CsVO3 in Pbcm / PBE+U / volume 20.9 Å³/atom; vs expt.: volume 19.11 Å³/atom (diffraction)
molybdenum diselenide (MoSe2), 2D slab, using the MoS2 cell parameters / PW91 / electron affinity 3.72 eV
Tl3AsS3 in R3m, at 0.5 GPa / PET-OMAD-S (machine-learned potential) / volume 25.1 Å³/atom; vs expt.: Tl3AsS3 (R3m) at ambient pressure: volume 26.41 Å³/atom (diffraction)
TiTaRu2 in P4/mmm, +2% uniaxial strain along [001] / GGA-PBEsol / volume 14.9 Å³/atom